compound	space group	system	method	remark	result	observed
PtCrSe₄	P2/m	-	rev-vdW-DF2	-	cell volume per atom 20.4 Å^3/atom	-
AlBP₂	Cm	-	PBEsol	-	formation enthalpy -0.07 eV per atom	-
B2 iron monoaluminide	-	-	EAM (force field)	-	bulk modulus B0 80 GPa	bulk modulus = 152 GPa
TiZr₂Hf₂N₅	R3̄m	-	PBEsol	-	cell volume per atom 11.1 Å^3/atom	-
rock-salt zinc(II) oxide	-	-	PET-OMAD-S (machine-learned potential)	-	cell volume per atom 9.7 Å^3/atom	ZnO (P63mc): volume = 11.80 Å³/atom (diffraction)
Ga₄In₂PAs₅	Pm	+0.8% (001) biaxial strain	PET-MAD-S 1.6 (machine-learned potential)	-	strain energy per atom 1.356 meV/atom; ⟨σ∥⟩ (tension positive) 1.094 GPa	-
Al₂GaIn₃Sb₆	P4̄m2	-2% (001) biaxial strain	MACE-MPA-0 (machine-learned potential)	without LO-TO splitting	top zone-centre optical mode 292 1/cm	-
caesium calcium hydride	Pm3̄m	-1% (111) biaxial strain	HSE06@PBE	-	calculated energy gap 4.18 eV	-
ordered GaSe₀.₇₅S₀.₂₅	P3m1	-1.5% (0001) biaxial strain	LDA	-	direction-averaged hole mass mh (harmonic mean) 0.301 m_0	-
Hf2Ta3N5	R-3m	-	PW91	doubtful: it includes the strain energy of another functional's geometry	formation enthalpy -1.43 eV per atom	-
OsMnWZr	I4̄m2	-	PW91	-	total magnetic moment per atom 0.00 μB/atom	-
ordered Si₀.₅Ge₀.₅	R3̄m	-	GFN1-xTB (tight binding)	-	lowest zone-center optical phonon frequency (negative if imaginary) 64.67 1/cm	-